Computed values

DFT-PBEsol run on ordered Ga0.5Al0.5Sb(11-20) surface (R3m, rhombohedral), film 6.5 angstroms in thickness finished: mean nearest-neighbour distance = 2.651 Å, film thickness t from the outermost nuclear positions = 4.890 Å, smallest interatomic separation = 2.637 Å
DFT (LDA) run on litharge (PbO), sheet, layer count 1 finished: computed minimum direct band gap = 2.585 eV; vs experiment: bulk PbO (P4/nmm): smallest direct gap = 2.84 eV (300 K, optical absorption)
vdW-DF-C09 run on H4SnN2F2 (C2/m, monoclinic), sheet, layer count 1 finished: ionisation energy = 6.1 eV
PBE+D3(BJ) run on BiSbSeTe2, neutral Sb vacancy (V_{Sb}) in a sheet, 35-atom cell, μi = μi(pure element) (remark: doubtful: it includes the strain energy of another functional's geometry) finished: defect formation energy = 2.7 eV